[r²SCAN+rVV10] O6 Ta2 Zn1 [No. 149]: volume per atom = 11.0 A^3/atom [experiment: O6 Ta2 Zn1 (Pbcn): volume 11.32 Å³/atom (diffraction)]
[r²SCAN+D3] Hg3 I2 Te2 [No. 74]: volume per atom = 36.5 A^3/atom [experiment: Hg3 I2 Te2 (C2/c): volume 34.77 Å³/atom (diffraction)]
[DFT (r2SCAN)] Dy6Nb5S16 [Cm]: volume per atom = 19.3 A^3/atom
[DFT (r2SCAN)] Br1 C1 La1 O4 [No. 38]: volume per atom = 16.9 A^3/atom
[DFT (r2SCAN)] Ge1 H1 La1 Ru1 [No. 129]: volume per atom = 17.3 A^3/atom
[hybrid DFT (HSE06)] K3 P1 [No. 194]: volume per atom = 35.1 A^3/atom
[hybrid DFT (HSE06)] Bi2 Cs2 Pb1 Sn1 [No. 156]: volume per atom = 44.9 A^3/atom
[HSEsol] cubic Li3Bi: volume per atom = 18.2 A^3/atom
[r²SCANh] Fe1 Li3 O4 [No. 13]: volume per atom = 8.0 A^3/atom
[r²SCAN+rVV10] Cl1 Cs1 F2 [No. 166]: volume per atom = 21.0 A^3/atom
[DFT (r2SCAN)] SiO2 [C2221]: volume per atom = 14.9 A^3/atom [experiment: volume 15.08 Å³/atom (diffraction)]
[r²SCAN+U] Co1 Cr1 Li1 O4 [No. 74]: volume per atom = 9.6 A^3/atom
[DFT-PBE] Eu2 Ge1 S4 [No. 40]: volume per atom = 25.0 A^3/atom [experiment: Eu2 Ge1 S4 (P21/m): volume 24.56 Å³/atom (diffraction)]
[r²SCAN+U] BeMo2O4 [Ima2]: volume per atom = 10.0 A^3/atom
[DFT (r2SCAN)] Ca2 Hf3 O13 Sb2 [No. 2], spin polarization neglected: volume per atom = 12.8 A^3/atom
[DFT (r2SCAN)] Bi2 Br1 Gd1 O4 [No. 123]: volume per atom = 17.7 A^3/atom [experiment: volume 17.40 Å³/atom (diffraction)]
[DFT (r2SCAN)] Ge1 Ir1 Mn1 Rh1 [No. 129]: volume per atom = 13.9 A^3/atom
[HSE06+D3] Bi1 La1 O2 Te1 [No. 63]: volume per atom = 20.1 A^3/atom
[DFT (r2SCAN)] Li1 Nd1 S2 [No. 166]: volume per atom = 22.2 A^3/atom
[DFT (r2SCAN)] Mn1 N2 V1 [No. 63]: volume per atom = 8.9 A^3/atom
[DFT (r2SCAN)] tetragonal Ni3P: volume per atom = 10.6 A^3/atom [experiment: volume 10.98 Å³/atom (diffraction)]
[r²SCAN+rVV10] Ge3 I5 Sb1 [No. 156]: volume per atom = 35.2 A^3/atom
[r²SCAN+U] Mn1 Na1 Ni1 O4 [No. 11]: volume per atom = 11.3 A^3/atom
[hybrid DFT (HSE06)] rock-salt ScN [No. 225]: volume per atom = 11.3 A^3/atom [experiment: volume 10.94 Å³/atom (diffraction)]
[HSEsol] TlAuS2 [Pmmm]: volume per atom = 24.9 A^3/atom
[DFT (r2SCAN)] Ba1 Lu2 O6 Yb2 [No. 63]: volume per atom = 14.6 A^3/atom
[r²SCAN+U] Cr2 Cs1 F5 [No. 189]: volume per atom = 17.4 A^3/atom
[r²SCAN+U] Fe2 Na1 O6 Tl1 [No. 4]: volume per atom = 10.6 A^3/atom
[hybrid DFT (HSE06)] Ca1 Sn2 Sr2 Zn1 [No. 26]: volume per atom = 30.9 A^3/atom
[DFT (r2SCAN)] Rb1 Rh2 Sb2 [No. 139]: volume per atom = 26.5 A^3/atom
[DFT-PBE] Be2 Mn1 [No. 194]: volume per atom = 8.5 A^3/atom
[DFT (r2SCAN)] Cu2 O8 Pb1 Pd4 [No. 139]: volume per atom = 14.2 A^3/atom